First-principles data

HSE gives CsTlF4 [P21/c] a calculated band gap of 4.5 eV. HSE gives GeC4F2 [P21] a calculated band gap of 0.0 eV. HSE predicts that RbNaPdH2 [Cmcm] has a calculated band gap of 0.6 eV. DD-r2SCANH with spin-orbit coupling gives Li2PdO3 [C2/m] a calculated band gap of 3.4 eV. When it is measured, the band gap is 2.29 eV (UV-vis diffuse reflectance).